Computed values

formula, symmetry, observed, theory, volume [Å³ per atom]
HgZrF6, I4122, -, DFT-r2SCAN, 12.5
RbAu3S2, "P-3m1, trigonal", -, r²SCAN+rVV10, 26.4
MnGeO3, Pmma, MnGeO3 (Pbca): volume 12.07 Å³/atom (diffraction), r²SCAN+U, 10.3
NiPt6Cu, "Fm-3m, cubic", -, DFT-r2SCAN, 14.3
MoCl3, "P-1, triclinic", MoCl3 (C2/c): volume 22.32 Å³/atom (diffraction), r²SCAN+rVV10, 22.6
LaTaO4, "C2/c, monoclinic", LaTaO4 (Cmc21): volume 13.61 Å³/atom (diffraction), DFT-HSE06, 13.8
Li2Sr2MnN4, "C2/c, monoclinic", -, DFT-r2SCAN, 13.0
TlGdSe2, "R-3m, rhombohedral", -, r²SCAN+rVV10, 29.1
CrF3, "P42/mnm, tetragonal", -, r²SCAN+U, 11.8
Ba4MnOS4, "P4/nmm, tetragonal", -, DFT-r2SCAN, 27.9
Ca(OH)2, "Pca21, orthorhombic", "Ca(OH)2 (P-3m1): volume 10.96 Å³/atom (298 K, diffraction)", r²SCAN+D3, 9.3
BaSr2Au2As2, "Immm, orthorhombic", -, DFT-PBE, 28.8